With r2SCAN+rVV10, we obtain for KNa3Sr2SnAs4 (P6_3cm) a volume per atom of 29 Å³/atom. Calculations on Sc2Be3Zn (P6_3/mmc) with r²SCAN yield a volume per atom of 14 Å³/atom. Calculations on K2Au3Tl (R-3m) with GGA-PBE yield a volume per atom of 27 Å³/atom. Calculations on Be5W2N6 (P3m1) with GGA-PBE yield a volume per atom of 8 Å³/atom. With r²SCAN, we obtain for Hf8Pt3B6 (Cmmm) a volume per atom of 14 Å³/atom. Calculations on CrTiCl3F3 (C2/c) with r2SCAN+U yield a volume per atom of 22 Å³/atom. With HSE06+D3, we obtain for CsTlO2 (C2/c) a volume per atom of 21 Å³/atom. Measurements on Fe2O(PO4) (I41/amd) find a volume of 11.13 Å³/atom (17 K, diffraction). Calculations on Fe2O(PO4) (P4_122) with r2SCAN+U yield a volume per atom of 11 Å³/atom. With r²SCAN, we obtain for rhombohedral BiAlO3 (R3c) a volume per atom of 11 Å³/atom. Calculations on LaYNi4 (F-43m) with GGA-PBEsol yield a volume per atom of 15 Å³/atom. When Fe2P (P-62m) is measured, the volume is 11.42 Å³/atom (85 K, diffraction). Calculations on barringerite (Fe2P) with r²SCAN yield a volume per atom of 11 Å³/atom. Calculations on MnNiSi (P-62m) with r²SCAN yield a volume per atom of 12 Å³/atom.